Computed values

[r²SCAN+rVV10] MoTe4W (P-6m2, hexagonal) (remark: doubtful: it includes the strain energy of another functional's geometry): formation energy per atom = -0.18 eV atom⁻¹
[optB88-vdW] MoS7SeW3 (P3m1, trigonal), +2% biaxial strain in the (0001) plane: elastic strain energy = 12.41 meV/atom, average in-plane stress (tensile positive) = 5.118 GPa
[DFT (r2SCAN)] F12K2LiV3 (R-3m, rhombohedral): magnetization M = 0.33 Bohr magnetons per atom
[HSE06@PBE] Mo2STe7W2 (Pm, monoclinic): computed E_g (direct) = 1.253 eV
[rSCAN] α-tungsten: volume per atom = 16.0 Å³/atom; vs experiment: volume = 15.85 Å³/atom (diffraction)
[DFT (r2SCAN)] BiCdK (P4/nmm, tetragonal): lowest optical-branch frequency at the BZ center (negative for an imaginary mode) = 26.68 1/cm
[MACE-MPA-0 (machine-learned potential)] Nb2AlC MAX phase (P63/mmc), -3% biaxial strain in the (11-20) plane, other dimensions held: elastic strain energy = 33.66 meV/atom, average in-plane stress (tensile positive) = -13.52 GPa
[DFT (LDA)] TaAs (tantalum arsenide) (I4_1md, tetragonal): formation energy per atom = -0.62 eV atom⁻¹
[DFT (r2SCAN)] orthorhombic NiSiTi, +2% biaxial strain in the (001) plane: density of states N(E) averaged over approximately E_F ± 0.4 eV = 0.499 states/eV per atom
[DFT (PBE)] Hg3SSeTe (P3m1, trigonal), on the lattice of Cd3SSeTe (remark: doubtful: the k-mesh, or the interpolation on it, may be too coarse): aggregate shear-wave velocity V_S = 1.168 km s⁻¹, Debye temperature (elastic) = 125.8 K
[DFT (LDA)] Co2IrTa (P4/mmm, tetragonal), +1.12% shear strain between [110] and [001]: density of states N(E) averaged over approximately E_F ± 0.2 eV = 0.877 states/eV per atom, ⟨v_F⟩ = 2.942 10⁵ m/s
[DFT (LDA)] InF3 (indium fluoride) (P-3m1, trigonal), at 12 GPa (remark: doubtful; without LO-TO splitting): highest phonon wavenumber at q = 0 (without LO–TO splitting) = 657 1/cm